Calculated properties

crystal  symmetry  case  method  remark  result  expt.
triclinic CaGe<sub>2</sub>O<sub>5</sub>  -  temperature: 300, grain: 20  PBEsol  -  largest eigenvalue of the κ<sub>l</sub> tensor at 300 K (Peierls–Boltzmann equation, DFT-PBEsol) 7.55 W/(m·K); directionally averaged isotopically pure lattice thermal conductivity κ<sub>lat</sub> at 300 K from the Boltzmann transport equation with the PBEsol functional 6.41 W/(m·K); PBEsol-BTE ratio of four-phonon to total scattering for heat-transporting modes at T = 300 K 6.7 %; MFP above which phonons contribute half of κ<sub>L</sub> at 300 K from the Boltzmann transport equation with PBEsol 23.9 nm; κ<sub>L</sub> along a at 300 K (PBEsol, phonon BTE) 6.00 W/(m·K); lattice thermal conductivity along the b axis at 300 K from the Boltzmann transport equation with PBEsol 6.15 W/(m·K)  -
AgAl3As2Te2  P-4m2  temperature: 300  PBEsol  -  largest eigenvalue of the κ<sub>l</sub> tensor at 300 K (Peierls–Boltzmann equation, DFT-PBEsol) 3.95 W/(m·K); directionally averaged isotopically pure lattice thermal conductivity κ<sub>lat</sub> at 300 K from the Boltzmann transport equation with the PBEsol functional 3.13 W/(m·K); PBEsol-BTE ratio of four-phonon to total scattering for heat-transporting modes at T = 300 K 23.1 %; MFP above which phonons contribute half of κ<sub>L</sub> at 300 K from the Boltzmann transport equation with PBEsol 16.6 nm; κ<sub>L</sub> along a at 300 K (PBEsol, phonon BTE) 3.95 W/(m·K); lattice thermal conductivity along the b axis at 300 K from the Boltzmann transport equation with PBEsol 3.95 W/(m·K)  -
HgSnAs<sub>2</sub>  #122  temperature: 300  PBEsol  without scattering by electrons  largest eigenvalue of the κ<sub>l</sub> tensor at 300 K (Peierls–Boltzmann equation, DFT-PBEsol) 1.39 W/(m·K); directionally averaged isotopically pure lattice thermal conductivity κ<sub>lat</sub> at 300 K from the Boltzmann transport equation with the PBEsol functional 1.38 W/(m·K); κ<sub>L</sub> along a at 300 K (PBEsol, phonon BTE) 1.37 W/(m·K); lattice thermal conductivity along the b axis at 300 K from the Boltzmann transport equation with PBEsol 1.37 W/(m·K); lattice thermal conductivity κ<sub>l</sub> parallel to c at T = 300 K from Boltzmann transport calculations with the PBEsol functional 1.39 W/(m·K)  -
KNiIO<sub>6</sub>  #149  temperature: 300, grain: 50  PBEsol  -  largest eigenvalue of the κ<sub>l</sub> tensor at 300 K (Peierls–Boltzmann equation, DFT-PBEsol) 10.59 W/(m·K); directionally averaged isotopically pure lattice thermal conductivity κ<sub>lat</sub> at 300 K from the Boltzmann transport equation with the PBEsol functional 7.55 W/(m·K); PBEsol-BTE ratio of four-phonon to total scattering for heat-transporting modes at T = 300 K 12.6 %; MFP above which phonons contribute half of κ<sub>L</sub> at 300 K from the Boltzmann transport equation with PBEsol 23.1 nm; κ<sub>L</sub> along a at 300 K (PBEsol, phonon BTE) 10.59 W/(m·K); lattice thermal conductivity along the b axis at 300 K from the Boltzmann transport equation with PBEsol 10.59 W/(m·K)  -
ZnSiSb<sub>2</sub>  #122  temperature: 300  PBEsol  -  largest eigenvalue of the κ<sub>l</sub> tensor at 300 K (Peierls–Boltzmann equation, DFT-PBEsol) 17.48 W/(m·K); directionally averaged isotopically pure lattice thermal conductivity κ<sub>lat</sub> at 300 K from the Boltzmann transport equation with the PBEsol functional 17.40 W/(m·K); PBEsol-BTE ratio of four-phonon to total scattering for heat-transporting modes at T = 300 K 19.6 %; MFP above which phonons contribute half of κ<sub>L</sub> at 300 K from the Boltzmann transport equation with PBEsol 417.0 nm; κ<sub>L</sub> along a at 300 K (PBEsol, phonon BTE) 17.48 W/(m·K); lattice thermal conductivity along the b axis at 300 K from the Boltzmann transport equation with PBEsol 17.48 W/(m·K)  -
ordered Ga<sub>0.75</sub>Al<sub>0.25</sub>N  #6  temperature: 300  PBEsol  -  largest eigenvalue of the κ<sub>l</sub> tensor at 300 K (Peierls–Boltzmann equation, DFT-PBEsol) 159.47 W/(m·K); directionally averaged isotopically pure lattice thermal conductivity κ<sub>lat</sub> at 300 K from the Boltzmann transport equation with the PBEsol functional 146.64 W/(m·K); PBEsol-BTE ratio of four-phonon to total scattering for heat-transporting modes at T = 300 K 3.4 %; MFP above which phonons contribute half of κ<sub>L</sub> at 300 K from the Boltzmann transport equation with PBEsol 562.0 nm; κ<sub>L</sub> along a at 300 K (PBEsol, phonon BTE) 122.23 W/(m·K); lattice thermal conductivity along the b axis at 300 K from the Boltzmann transport equation with PBEsol 159.47 W/(m·K)  -
9R-BaSiO<sub>3</sub>  -  temperature: 300  PBEsol  -  largest eigenvalue of the κ<sub>l</sub> tensor at 300 K (Peierls–Boltzmann equation, DFT-PBEsol) 8.26 W/(m·K); directionally averaged isotopically pure lattice thermal conductivity κ<sub>lat</sub> at 300 K from the Boltzmann transport equation with the PBEsol functional 6.52 W/(m·K); PBEsol-BTE ratio of four-phonon to total scattering for heat-transporting modes at T = 300 K 3.8 %; MFP above which phonons contribute half of κ<sub>L</sub> at 300 K from the Boltzmann transport equation with PBEsol 50.0 nm; κ<sub>L</sub> along a at 300 K (PBEsol, phonon BTE) 5.62 W/(m·K); lattice thermal conductivity along the b axis at 300 K from the Boltzmann transport equation with PBEsol 5.62 W/(m·K)  -
ordered In<sub>0.125</sub>Al<sub>0.875</sub>Sb  #216  temperature: 300  PBEsol  -  largest eigenvalue of the κ<sub>l</sub> tensor at 300 K (Peierls–Boltzmann equation, DFT-PBEsol) 20.49 W/(m·K); directionally averaged isotopically pure lattice thermal conductivity κ<sub>lat</sub> at 300 K from the Boltzmann transport equation with the PBEsol functional 20.73 W/(m·K); PBEsol-BTE ratio of four-phonon to total scattering for heat-transporting modes at T = 300 K 17.2 %; MFP above which phonons contribute half of κ<sub>L</sub> at 300 K from the Boltzmann transport equation with PBEsol 413.0 nm; κ<sub>L</sub> along a at 300 K (PBEsol, phonon BTE) 20.49 W/(m·K); lattice thermal conductivity along the b axis at 300 K from the Boltzmann transport equation with PBEsol 20.49 W/(m·K)  -
ordered Mg<sub>0.5</sub>Zn<sub>0.5</sub>S  #33  temperature: 300  PBEsol  -  largest eigenvalue of the κ<sub>l</sub> tensor at 300 K (Peierls–Boltzmann equation, DFT-PBEsol) 12.09 W/(m·K); directionally averaged isotopically pure lattice thermal conductivity κ<sub>lat</sub> at 300 K from the Boltzmann transport equation with the PBEsol functional 11.76 W/(m·K); PBEsol-BTE ratio of four-phonon to total scattering for heat-transporting modes at T = 300 K 10.6 %; MFP above which phonons contribute half of κ<sub>L</sub> at 300 K from the Boltzmann transport equation with PBEsol 165.3 nm; κ<sub>L</sub> along a at 300 K (PBEsol, phonon BTE) 10.99 W/(m·K); lattice thermal conductivity along the b axis at 300 K from the Boltzmann transport equation with PBEsol 11.24 W/(m·K)  -
GaAlTe<sub>3</sub>  #9  temperature: 300  PBEsol  -  largest eigenvalue of the κ<sub>l</sub> tensor at 300 K (Peierls–Boltzmann equation, DFT-PBEsol) 2.88 W/(m·K); directionally averaged isotopically pure lattice thermal conductivity κ<sub>lat</sub> at 300 K from the Boltzmann transport equation with the PBEsol functional 2.40 W/(m·K); PBEsol-BTE ratio of four-phonon to total scattering for heat-transporting modes at T = 300 K 16.2 %; MFP above which phonons contribute half of κ<sub>L</sub> at 300 K from the Boltzmann transport equation with PBEsol 50.4 nm; κ<sub>L</sub> along a at 300 K (PBEsol, phonon BTE) 2.47 W/(m·K); lattice thermal conductivity along the b axis at 300 K from the Boltzmann transport equation with PBEsol 1.76 W/(m·K)  -
kyanite (Al<sub>2</sub>SiO<sub>5</sub>)  -  temperature: 300, grain: 20  PBEsol  -  largest eigenvalue of the κ<sub>l</sub> tensor at 300 K (Peierls–Boltzmann equation, DFT-PBEsol) 25.29 W/(m·K); directionally averaged isotopically pure lattice thermal conductivity κ<sub>lat</sub> at 300 K from the Boltzmann transport equation with the PBEsol functional 22.12 W/(m·K); PBEsol-BTE ratio of four-phonon to total scattering for heat-transporting modes at T = 300 K 2.1 %; MFP above which phonons contribute half of κ<sub>L</sub> at 300 K from the Boltzmann transport equation with PBEsol 88.2 nm; κ<sub>L</sub> along a at 300 K (PBEsol, phonon BTE) 23.11 W/(m·K); lattice thermal conductivity along the b axis at 300 K from the Boltzmann transport equation with PBEsol 20.58 W/(m·K)  thermal conductivity 17.4 W/(m K) (kyanite, polycrystal, 298 K)
Li<sub>4</sub>Sr<sub>2</sub>MgSi<sub>2</sub>N<sub>6</sub>  #12  temperature: 300  PBEsol  -  largest eigenvalue of the κ<sub>l</sub> tensor at 300 K (Peierls–Boltzmann equation, DFT-PBEsol) 4.23 W/(m·K); directionally averaged isotopically pure lattice thermal conductivity κ<sub>lat</sub> at 300 K from the Boltzmann transport equation with the PBEsol functional 3.24 W/(m·K); PBEsol-BTE ratio of four-phonon to total scattering for heat-transporting modes at T = 300 K 9.0 %; MFP above which phonons contribute half of κ<sub>L</sub> at 300 K from the Boltzmann transport equation with PBEsol 17.8 nm; κ<sub>L</sub> along a at 300 K (PBEsol, phonon BTE) 3.32 W/(m·K); lattice thermal conductivity along the b axis at 300 K from the Boltzmann transport equation with PBEsol 2.83 W/(m·K)  -
Zn<sub>3</sub>BeTe<sub>4</sub>  #215  temperature: 300, grain: 20  PBEsol  -  largest eigenvalue of the κ<sub>l</sub> tensor at 300 K (Peierls–Boltzmann equation, DFT-PBEsol) 16.45 W/(m·K); directionally averaged isotopically pure lattice thermal conductivity κ<sub>lat</sub> at 300 K from the Boltzmann transport equation with the PBEsol functional 17.21 W/(m·K); PBEsol-BTE ratio of four-phonon to total scattering for heat-transporting modes at T = 300 K 16.8 %; MFP above which phonons contribute half of κ<sub>L</sub> at 300 K from the Boltzmann transport equation with PBEsol 357.3 nm; κ<sub>L</sub> along a at 300 K (PBEsol, phonon BTE) 16.45 W/(m·K); lattice thermal conductivity along the b axis at 300 K from the Boltzmann transport equation with PBEsol 16.45 W/(m·K)  -
InAlO<sub>3</sub>  #194  temperature: 300, grain: 20  PBEsol  -  largest eigenvalue of the κ<sub>l</sub> tensor at 300 K (Peierls–Boltzmann equation, DFT-PBEsol) 28.41 W/(m·K); directionally averaged isotopically pure lattice thermal conductivity κ<sub>lat</sub> at 300 K from the Boltzmann transport equation with the PBEsol functional 27.29 W/(m·K); PBEsol-BTE ratio of four-phonon to total scattering for heat-transporting modes at T = 300 K 3.1 %; MFP above which phonons contribute half of κ<sub>L</sub> at 300 K from the Boltzmann transport equation with PBEsol 103.0 nm; κ<sub>L</sub> along a at 300 K (PBEsol, phonon BTE) 28.41 W/(m·K); lattice thermal conductivity along the b axis at 300 K from the Boltzmann transport equation with PBEsol 28.41 W/(m·K)  -
KLi<sub>2</sub>P  #59  temperature: 300  PBEsol  -  largest eigenvalue of the κ<sub>l</sub> tensor at 300 K (Peierls–Boltzmann equation, DFT-PBEsol) 4.21 W/(m·K); directionally averaged isotopically pure lattice thermal conductivity κ<sub>lat</sub> at 300 K from the Boltzmann transport equation with the PBEsol functional 2.77 W/(m·K); PBEsol-BTE ratio of four-phonon to total scattering for heat-transporting modes at T = 300 K 12.0 %; MFP above which phonons contribute half of κ<sub>L</sub> at 300 K from the Boltzmann transport equation with PBEsol 8.1 nm; κ<sub>L</sub> along a at 300 K (PBEsol, phonon BTE) 4.21 W/(m·K); lattice thermal conductivity along the b axis at 300 K from the Boltzmann transport equation with PBEsol 2.42 W/(m·K)  -
chalcopyrite CuGaTe<sub>2</sub>  -  temperature: 300  PBEsol  -  largest eigenvalue of the κ<sub>l</sub> tensor at 300 K (Peierls–Boltzmann equation, DFT-PBEsol) 12.89 W/(m·K); directionally averaged isotopically pure lattice thermal conductivity κ<sub>lat</sub> at 300 K from the Boltzmann transport equation with the PBEsol functional 13.17 W/(m·K); PBEsol-BTE ratio of four-phonon to total scattering for heat-transporting modes at T = 300 K 17.3 %; MFP above which phonons contribute half of κ<sub>L</sub> at 300 K from the Boltzmann transport equation with PBEsol 183.4 nm; κ<sub>L</sub> along a at 300 K (PBEsol, phonon BTE) 12.89 W/(m·K); lattice thermal conductivity along the b axis at 300 K from the Boltzmann transport equation with PBEsol 12.89 W/(m·K)  thermal conductivity 7.4 W/(m K) (300 K)
double perovskite Sr<sub>2</sub>MgWO<sub>6</sub>  #87  temperature: 300  PBEsol  -  largest eigenvalue of the κ<sub>l</sub> tensor at 300 K (Peierls–Boltzmann equation, DFT-PBEsol) 2.22 W/(m·K); directionally averaged isotopically pure lattice thermal conductivity κ<sub>lat</sub> at 300 K from the Boltzmann transport equation with the PBEsol functional 2.03 W/(m·K); PBEsol-BTE ratio of four-phonon to total scattering for heat-transporting modes at T = 300 K 20.7 %; MFP above which phonons contribute half of κ<sub>L</sub> at 300 K from the Boltzmann transport equation with PBEsol 1.8 nm; κ<sub>L</sub> along a at 300 K (PBEsol, phonon BTE) 1.91 W/(m·K); lattice thermal conductivity along the b axis at 300 K from the Boltzmann transport equation with PBEsol 1.91 W/(m·K)  -
beta-Sr<sub>2</sub>SiO<sub>4</sub>  #14  temperature: 300  PBEsol  -  largest eigenvalue of the κ<sub>l</sub> tensor at 300 K (Peierls–Boltzmann equation, DFT-PBEsol) 2.11 W/(m·K); directionally averaged isotopically pure lattice thermal conductivity κ<sub>lat</sub> at 300 K from the Boltzmann transport equation with the PBEsol functional 1.69 W/(m·K); PBEsol-BTE ratio of four-phonon to total scattering for heat-transporting modes at T = 300 K 13.0 %; MFP above which phonons contribute half of κ<sub>L</sub> at 300 K from the Boltzmann transport equation with PBEsol 14.1 nm; κ<sub>L</sub> along a at 300 K (PBEsol, phonon BTE) 1.51 W/(m·K); lattice thermal conductivity along the b axis at 300 K from the Boltzmann transport equation with PBEsol 2.11 W/(m·K)  -
zinc-blende GaAs  -  temperature: 300  PBEsol  -  largest eigenvalue of the κ<sub>l</sub> tensor at 300 K (Peierls–Boltzmann equation, DFT-PBEsol) 38.04 W/(m·K); directionally averaged isotopically pure lattice thermal conductivity κ<sub>lat</sub> at 300 K from the Boltzmann transport equation with the PBEsol functional 38.73 W/(m·K); PBEsol-BTE ratio of four-phonon to total scattering for heat-transporting modes at T = 300 K 12.0 %; MFP above which phonons contribute half of κ<sub>L</sub> at 300 K from the Boltzmann transport equation with PBEsol 246.4 nm; κ<sub>L</sub> along a at 300 K (PBEsol, phonon BTE) 38.04 W/(m·K); lattice thermal conductivity along the b axis at 300 K from the Boltzmann transport equation with PBEsol 38.04 W/(m·K)  thermal conductivity 44 W/(m K) (zincblende, 298 K)
Ag<sub>2</sub>Ga<sub>2</sub>Te<sub>3</sub>S  #5  temperature: 300  PBEsol  -  largest eigenvalue of the κ<sub>l</sub> tensor at 300 K (Peierls–Boltzmann equation, DFT-PBEsol) 1.39 W/(m·K); directionally averaged isotopically pure lattice thermal conductivity κ<sub>lat</sub> at 300 K from the Boltzmann transport equation with the PBEsol functional 1.26 W/(m·K); PBEsol-BTE ratio of four-phonon to total scattering for heat-transporting modes at T = 300 K 23.1 %; MFP above which phonons contribute half of κ<sub>L</sub> at 300 K from the Boltzmann transport equation with PBEsol 29.0 nm; κ<sub>L</sub> along a at 300 K (PBEsol, phonon BTE) 1.29 W/(m·K); lattice thermal conductivity along the b axis at 300 K from the Boltzmann transport equation with PBEsol 1.39 W/(m·K)  -
chalcopyrite MgGeAs<sub>2</sub>  -  temperature: 300  PBEsol  -  largest eigenvalue of the κ<sub>l</sub> tensor at 300 K (Peierls–Boltzmann equation, DFT-PBEsol) 9.51 W/(m·K); directionally averaged isotopically pure lattice thermal conductivity κ<sub>lat</sub> at 300 K from the Boltzmann transport equation with the PBEsol functional 9.13 W/(m·K); PBEsol-BTE ratio of four-phonon to total scattering for heat-transporting modes at T = 300 K 12.4 %; MFP above which phonons contribute half of κ<sub>L</sub> at 300 K from the Boltzmann transport equation with PBEsol 116.9 nm; κ<sub>L</sub> along a at 300 K (PBEsol, phonon BTE) 8.74 W/(m·K); lattice thermal conductivity along the b axis at 300 K from the Boltzmann transport equation with PBEsol 8.74 W/(m·K)  -
CdWN2  P63/mmc  temperature: 300, grain: 50  PBEsol  without scattering by electrons; metallic, and in good metals electrons carry most of the heat; the lattice part leaves out scattering by electrons, so may be too high  largest eigenvalue of the κ<sub>l</sub> tensor at 300 K (Peierls–Boltzmann equation, DFT-PBEsol) 64.50 W/(m·K); directionally averaged isotopically pure lattice thermal conductivity κ<sub>lat</sub> at 300 K from the Boltzmann transport equation with the PBEsol functional 55.75 W/(m·K); κ<sub>L</sub> along a at 300 K (PBEsol, phonon BTE) 64.50 W/(m·K); lattice thermal conductivity along the b axis at 300 K from the Boltzmann transport equation with PBEsol 64.50 W/(m·K); lattice thermal conductivity κ<sub>l</sub> parallel to c at T = 300 K from Boltzmann transport calculations with the PBEsol functional 24.38 W/(m·K)  -
ilmenite-type ZnSnO<sub>3</sub>  #148  temperature: 300  PBEsol  -  largest eigenvalue of the κ<sub>l</sub> tensor at 300 K (Peierls–Boltzmann equation, DFT-PBEsol) 6.62 W/(m·K); directionally averaged isotopically pure lattice thermal conductivity κ<sub>lat</sub> at 300 K from the Boltzmann transport equation with the PBEsol functional 6.24 W/(m·K); PBEsol-BTE ratio of four-phonon to total scattering for heat-transporting modes at T = 300 K 14.0 %; MFP above which phonons contribute half of κ<sub>L</sub> at 300 K from the Boltzmann transport equation with PBEsol 43.0 nm; κ<sub>L</sub> along a at 300 K (PBEsol, phonon BTE) 6.62 W/(m·K); lattice thermal conductivity along the b axis at 300 K from the Boltzmann transport equation with PBEsol 6.62 W/(m·K)  -